Simulation summary

NiV2O6 (P-1) by r²SCAN -> atomic volume 10.7 Å^3/atom; vs measured: volume = 10.88 Å³/atom (diffraction)
ordered W0.75Mo0.25 (Fm-3m, No. 225) by r2SCAN, from the Fermi surface -> average plasma frequency ωp 7.18 eV
Mn4RuAl5 (P4/m), (310) surface by r²SCAN -> γ_surf 1.70 J/m2
Ca2CuO2Cl (R-3m), (0001) surface by r2SCAN+rVV10 -> γ_surf 0.76 J/m2
Ta4AlC3 MAX phase by r²SCAN -> √⟨v_F²⟩ 4.20 10⁵ m/s, intraband plasma frequency for a-axis polarisation 3.73 eV, plasma frequency ωp along b 3.73 eV, plasma energy along the c direction 3.19 eV
ordered ZnTe0.75S0.25 (P-43m, No. 215) by r²SCAN -> crystallographic density Dx 5.37 g/cc, formation energy with respect to competing phases 46 meV atom⁻¹, cohesive energy 2.58 eV per atom
CrZrSbO6 (P42nm, No. 102) by r2SCAN+U -> bulk modulus B0 213 GPa
YNi4In6 (I-42m, No. 121) by isotropic Eliashberg theory in r2SCAN -> r2SCAN-based isotropic Migdal–Eliashberg critical temperature corrected for spin-orbit interaction where applicable 0.0 K